As measured, Ti2N (P42/mnm) has a volume of 12.37 Å³/atom (diffraction).
Q: What does GFN1-xTB (tight binding) give for epsilon-dititanium nitride (P42/mnm)?
A: The atomic volume is 12.3 Å3/atom.

Task: estimate the MACE-MPA-0 (machine-learned potential) result for Ru3OsTe4Se4 (C2/m) (+0.75% uniaxial strain along [100]).
Answer: atomic volume 21.5 Å3/atom